Computed values

Experimentally, unstrained BaYMn2O5 (P4/nmm) has a saturation moment per atom of 0.1056 μB (powder, magnetization).
Task: estimate the BLYP result for BaYMn₂O₅ (barium yttrium manganese oxide) (P4/mmm) (under uniaxial strain of +2.4% in the [001] direction, other dimensions fixed) (remark: not the ground state).
Answer: total magnetic moment per atom 0.9 μ_B/atom

Experimentally, unstrained Cu3TaS4 (P-43m) has a band gap of 2.75 eV (powder, optical measurement).
Q: What does GLLB-SC give for Cu3TaS4 (P-43m) (on the lattice of Cu3TaSe4)?
A: The theoretical electronic band gap is 3.3 eV.

Task: estimate the rSCAN result for NdAu2Sn2 (I4/mmm).
Answer: N(E) within ~0.2 eV of E_F 1.091 states/eV per atom, spin polarisation in the vicinity of the Fermi level 71.20 % and largest atomic spin magnetic moment 3.021 Bohr magnetons

When Cu (Fm-3m) is measured, the bulk modulus is 131 GPa (approximate).
Q: What does DFT (PBEsol) give for Cu (Fm-3m) (remark: doubtful)?
A: The B_0 is 175 GPa.

Q: What does RPBE give for La2CdSi (Amm2)?
A: The theoretical electronic band gap is 0.0 eV.

Task: estimate the r2SCAN meta-GGA result for Ga₃As₂Sb (Imm2) (-3% biaxial strain parallel to (100)).
Answer: lowest ω_opt(Γ) (< 0 if imaginary) 65.16 1/cm

Task: estimate the r2SCAN meta-GGA result for VSn₃S₈ (vanadium tin sulfide) (P2/m).
Answer: total magnetic moment per atom 0.1 μ_B/atom

In the lab, unstrained GaN (P63mc) shows a volume of 11.52 Å³/atom (diffraction).
Q: What does DFT (PBE) give for NaCl-type gallium mononitride (-3% biaxial strain parallel to (001))?
A: The volume per atom is 9 Å³ per atom.

Task: estimate the DFT (PBE) result for Mn₂PBr (Cm) (+2% strain applied along the [100] axis).
Answer: maximum first-shell bond length around phosphorus 2.481 Å and mean transverse normal strain -0.525 %

Q: What does DFT (PBEsol) give for MgCaAsBr (Pmm2) (remark: doubtful: differences from other cells or methods may come from unequal k-meshes, smearings or other settings)?
A: The total (electronic + ionic) dielectric constant is 9.

Task: estimate the GFN1-xTB (tight binding) result for CuPt-ordered GaAlAs2 (R3m) (-2.25% uniaxial strain along [0001]) (remark: without LO-TO splitting).
Answer: top zone-centre optical mode 335 1/cm

Q: What does GFN1-xTB (tight binding) give for AuCu5I6 (P3m1) (-1% biaxial strain in the (11-20) plane)?
A: The elastic strain energy is 1.401 meV/atom and the direction-averaged in-plane stress σ_ip (positive for tension) is -0.729 GPa.